tetragonal BeZnCd2Se4 (P-42m, #111) was studied in r2SCAN meta-GGA, where its cell volume per atom equals 24.0 A^3/atom.
orthorhombic Y2MnRe3Al4C2 (Fmmm, #69) was studied in vdW-DF-cx, where its average DOS within approximately ±0.4 eV of the Fermi level equals 0.554 states/eV per atom, its electron spin polarization in an energy window around E_F equals -2.73 % and its max. atomic spin moment m_s equals 1.595 Bohr magnetons.
cubic Sc4NO3 (Pm-3m, #221) was studied in SevenNet-0 (machine-learned potential), where its incompressibility equals 186 GPa.
tetragonal AgCuZnSiSe4 (I-4, #82) (biaxially strained by -1% in the (100) plane) was studied in PET-MAD-S 1.6 (machine-learned potential), where its cell volume per atom equals 22.5 A^3/atom.
cubic sodium tetrathioantimonate (Na3SbS4) (P-43m, #215) was studied in PET-OMAD-S (machine-learned potential) (remark: without LO-TO splitting), where its highest Γ-point phonon frequency equals 374 cm^-1.
cubic Co7Cu (Fm-3m, #225) was studied in r²SCAN+rVV10 (remark: doubtful), where its average DOS within approximately ±0.2 eV of the Fermi level equals 0.880 states/eV per atom.
Within PET-MAD-S 1.6 (machine-learned potential), Mg3Hf4Zr2 (P-1) (at 2 GPa) (remark: without LO-TO splitting) is found to have a highest Γ-point phonon frequency of 240 cm^-1.
Within DFT (PBEsol), monoclinic aluminum orthoniobate (AlNbO4) (P2/c, #13) (biaxially strained by -2% in the (100) plane) (remark: without LO-TO splitting) is found to have a highest Γ-point phonon frequency of 830 cm^-1.
tetragonal Sc3RuLi2 (P4/mmm, #123) was studied in DFT-LDA, where its calculated bandgap energy equals 0.00 eV.
When Sr2OI2 (Ibam) is measured, a = 7.452, b = 12.983, c = 6.492 Å (re-indexing of a published X-ray powder pattern, on the paper's own axes). orthorhombic Sr2OI2 (Ibam, #72) (biaxially strained by +2% in the (100) plane) was studied in r2SCAN meta-GGA, where its lattice constant a equals 7.318 angstrom, its lattice constant b equals 13.35 angstrom, its unit-cell edge length c equals 6.640 angstrom, its ρ_calc equals 4.556 g/cm3, its average nearest-neighbor distance equals 2.819 angstrom and its shortest O–X distance (X in the first shell) equals 2.390 angstrom.
Within r2SCAN meta-GGA, rhombohedral InTi2C (R3m, #160) (keeping the MgTi2C lattice) (remark: without LO-TO splitting) is found to have a highest Γ-point phonon frequency of 632 cm^-1.
tetragonal ordered HgGe0.5Si0.5Sb2 (I-4, #82) was studied in DFT (PBEsol), where its incompressibility equals 50 GPa.
hexagonal LuPdSi (P63/mmc, #194) was studied in PET-MAD-S 1.6 (machine-learned potential), where its frequency of the lowest Γ-point optical mode (negative values denote imaginary frequencies) equals -67.56 cm^-1.
LaRh2PtB (P4/mmm) (on the lattice of YRh2PtB) was studied in HSE06 hybrid DFT, where its average DOS within approximately ±0.2 eV of the Fermi level equals 0.081 states/eV per atom.
Within HSE12s, tetragonal Sr4PbTe5 (I4/m, #87) is found to have a calculated bandgap energy of 2.33 eV.
orthorhombic CuAg2SbTe4 (Cmmm, #65) was studied in DFT (PBEsol), where its cell volume per atom equals 24.0 A^3/atom.